Computed values

HfTiN [Cmmm], Ti(Hf)^{×}, simulation box of 24 atoms | WC | N(E) within ~0.4 eV of EF: 0.506 states/eV per atom
titanium dioxide [P3_121], (10-11) surface, thickness t = 3.9 Å | PBEsol | mean nearest-neighbour (NN) spacing: 1.864 Å | height difference between the highest and lowest nuclei in the film: 2.001 Å | minimum atomic pair distance r_min: 1.860 Å
β-gallium telluride, two-dimensional crystal, thickness of 4 layers | LDA | electron affinity: 4.2 eV
InSe [R3m], sheet, 2 layers | GLLB-SC | harmonic mean of the directional hole effective masses: 2.354 m_0
zinc-blende aluminum phosphide [F-43m], (110) surface, thickness t = 9.7 Å | PBE | mean nearest-neighbour (NN) spacing: 2.358 Å | height difference between the highest and lowest nuclei in the film: 8.151 Å | minimum atomic pair distance r_min: 2.333 Å
normal spinel magnesium indium sulfide | PET-OMAD-S (machine-learned potential) | V/N: 22 Å^3/atom [measured: volume = 21.80 Å³/atom (diffraction)]
SrHfSb4 [Aem2], Sc(Hf), 1/4 substitution | PBEsol | N(E) within ~0.4 eV of EF: 0.453 states/eV per atom
beta-silicon nitride, (0001) surface, thickness t = 7.3 Å | PW91 | VBM depth below vacuum: 5.8 eV
Al5InPAs5 [Pm] | PBEsol | harmonic mean of the directional hole effective masses: 0.233 m_0 | energy of mixing ΔE_mix (reference states: In6PAs5 and Al6PAs5, both in space group Pm): 11.04 meV per atom
TiHfCN [R3m], neutral Hf-on-Ti antisite, 28-atom cell | PBEsol | N(E) within ~0.4 eV of EF: 0.278 states/eV per atom
tetragonal zirconia, (100) surface, thickness t = 7.2 Å | PBE (remark: doubtful: it includes the strain energy of another functional's geometry) | surface energy γ: 0.9 J m⁻² [measured: ZrO2 (tetragonal, P42/nmc): mean surface energy = 0.9 J/m² (nanostructure, surface enthalpy, nanocrystalline samples, area from XRD crystallite size, oxide melt solution calorimetry)]
AuGa [Pnma], (100) surface, thickness t = 9.3 Å | r2SCAN | N(E) within ~0.2 eV of EF: 0.359 states/eV per atom
lanthanum dicarbide, film, in (110) orientation,, ~14 Å thick, outermost La replaced by Ce | PBE | net magnetization: 0.1 μB per atom
Sn2GeS2Se4, As(Se) (site 1 of 4) in a sheet, As doping level: 25% | r2SCAN | calculated E_gap (HOMO-LUMO): 0.000 eV
CaZn2As2 [P-3m1] | HSE06@PBE | calculated band gap Eg: 1.1 eV
ZrSnS2Se2 [Pm] | optB88-vdW | N(E) within ~0.2 eV of EF: 0.177 states/eV per atom
SnSi5C6 [P31m], (10-10) surface, thickness t = 4.8 Å | PBE | mean nearest-neighbour (NN) spacing: 1.833 Å | height difference between the highest and lowest nuclei in the film: 3.573 Å | minimum atomic pair distance r_min: 1.766 Å
InGaAlP3 [P3m1] | PBE | harmonic mean of the directional hole effective masses: 0.235 m_0 | GH: 41.52 GPa | E_VRH: 104.4 GPa | elastic tensor component C11: 132.3 GPa | elastic tensor component C12: 43.02 GPa
MgSiO3 [C2/m], Al substituting for Mg, 1 in 6 | PBE | a-axis lattice constant: 11.13 Å | lattice parameter b: 2.865 Å | cell length c: 6.301 Å | mean dopant-site bond length (CN = 6): 2.194 Å | relative change in mean atomic volume: 2.451 %
SnSi3 [P-4m2], Si(i)^{×}, 32-atom supercell, Sn-rich conditions | SevenNet-0 (machine-learned potential) | energy of formation: 1.8 eV
La3Sn [Pm-3m], (111) surface, thickness t = 8.7 Å | PBE | N(E) within ~0.2 eV of EF: 1.401 states/eV per atom
tetragonal BaZn2As2, Te(As), 1/10 substitution | r2SCAN | a-axis lattice constant: 4.168 Å | cell length c: 13.60 Å | mean dopant-site bond length (CN = 4): 2.805 Å | relative change in mean atomic volume: 2.380 %
SnSi4C2Ge3 [Cm], V(Si)^{×} (site 3 of 4), supercell size: 30 atoms, reference: pure elements | r2SCAN | energy of formation: 3.1 eV
Sn3Si2Ge5 [R3m], As substituting for Ge (site 2 of 5), 20% As | LAK (remark: doubtful) | N(E) within ~0.4 eV of EF: 0.152 states/eV per atom
CoCu3 [P4/mmm], (110) surface, thickness t = 3.5 Å | PBEsol | calculated band gap Eg: 0.0 eV
HfSnSSe3 [P3m1], As(S), 1/4 substitution | HSE06 (remark: doubtful) | total spin moment per cell: 0.995 μ_B
dilead molybdate [C2/m] | r2SCAN | electron effective mass: 1.04 m_0
Zr2Fe [I4/mcm], V(Fe)^{×}, 24-atom supercell, Zr-rich conditions | SevenNet-0 (machine-learned potential) | energy of formation: 0.8 eV
wurtzite zinc sulfide | HSE06@PBE | calculated band gap Eg: 3.5 eV [measured: band gap = 3.91 eV (2H, 2 K, gap at Gamma)]
pyrite-type gold diantimonide, Cu(Au), 1/8 substitution | r2SCAN | a-axis lattice constant: 6.693 Å | mean dopant-site bond length (CN = 6): 2.688 Å | relative change in mean atomic volume: -1.615 %
TaMoN2 [P-3m1] | SevenNet-l3i5 (machine-learned potential) | B0: 237 GPa
α-lithium aluminate [R-3m], F(O), in-plane biaxial strain of -0.75%, (0001) orientation (pseudocubic {111}), 1-in-14 substitution | PBEsol | a-axis lattice constant: 2.782 Å | cell length c: 14.60 Å | mean dopant-site bond length (CN = 6): 2.130 Å | relative change in mean atomic volume: 2.691 %